MACE-MPA-0 (machine-learned potential) run on MnCo2Bi3S6 (C2/m) finished: cell volume per atom = 20.9 Å³/atom
DFT (PBEsol) run on corundum-type V2O3 (R-3c) (remark: doubtful) finished: cell volume per atom = 9.4 Å³/atom [measured: volume = 9.91 Å³/atom (diffraction)]
DFT (PBEsol) run on CoB2O4 (C2/c), spins parallel (remark: doubtful: the gap is so narrow that the bands may be crossed or inverted) finished: theoretical band gap Eg = 0.02 eV
PET-MAD-S 1.6 (machine-learned potential) run on NbWGe2Si2 (C2/m), +1.6% biaxial strain in the (001) plane, other dimensions held finished: E(ε) − E(0) = 9.614 meV/atom, average in-plane stress (tensile positive) = 6.312 GPa
BEEF-vdW run on CoGe2 (Cmce), +2% uniaxial strain along [100] finished: electronic density of states near the Fermi level (within about 0.4 eV) = 0.462 states/eV per atom
DFT (LDA) run on WRu2Zn (P4/mmm), in the WCo2Zn lattice finished: electronic density of states near the Fermi level (within about 0.2 eV) = 0.853 states/eV per atom, average Fermi velocity = 5.365 10⁵ m/s
hybrid DFT (HSE06) run on InAl4BAs6 (P3m1) finished: theoretical band gap Eg = 0.25 eV
TASK run on K2TaNbO6 (Cm), +2% uniaxial strain along [001], other dimensions held (remark: doubtful) finished: CBM effective mass = 0.73 m0
DFT (PBEsol) run on 4H-SiC (P63mc), started as P63mc finished: total (electronic + ionic) dielectric constant = 10.6 [measured: static permittivity = 9.7 (4H, 300 K)]
DFT (LDA) run on CoNi2Pd (P4/mmm) finished: electronic density of states near the Fermi level (within about 0.2 eV) = 1.144 states/eV per atom, average Fermi velocity = 3.039 10⁵ m/s, spin polarisation of the electronic states near the Fermi level = -62.90 %, highest spin magnetic moment among all atomic sites = 1.740 μB
DFT (r2SCAN) run on Zn2Sn2SiO8 (C2/m) finished: crystallographic density Dx = 5.528 g/cm3, nearest-neighbor distance averaged over all atoms = 1.901 angstrom, lattice parameter a = 11.10 angstrom, unit-cell parameter b = 3.073 angstrom, unit-cell parameter c = 10.21 angstrom, angle β between the conventional lattice vectors a and c = 115.4 °
rVV10 run on MnMoO4 (C2/c) (remark: not the ground state) finished: incompressibility = 60 GPa
SevenNet-l3i5 (machine-learned potential) run on SrZn2PbTe4 (P2/m) finished: cell volume per atom = 30.9 Å³/atom
PBEsol+DMFT run on Pd8CuAg (P4/m) finished: maximum PM-phase persistent d-shell moment = 0.118 μB, highest instantaneous on-site magnetic moment of the d electrons = 0.688 μB, quasiparticle mass enhancement = 1.203
DFT (PBEsol) run on silver aluminate (Pna21), ε_[010] = +0.5%, uniaxial finished: 50th-percentile optical transition energy = 6.957 eV, E(ε) − E(0) = 0.086 meV/atom, uniaxial stress σ (positive in tension) = 0.481 GPa
DFT (PBEsol) run on zirconia (Pnma), under 3 GPa finished: cell volume per atom = 20.5 Å³/atom [measured: ZrO2 (P21/c) at ambient pressure: volume = 11.73 Å³/atom (298 K, diffraction)]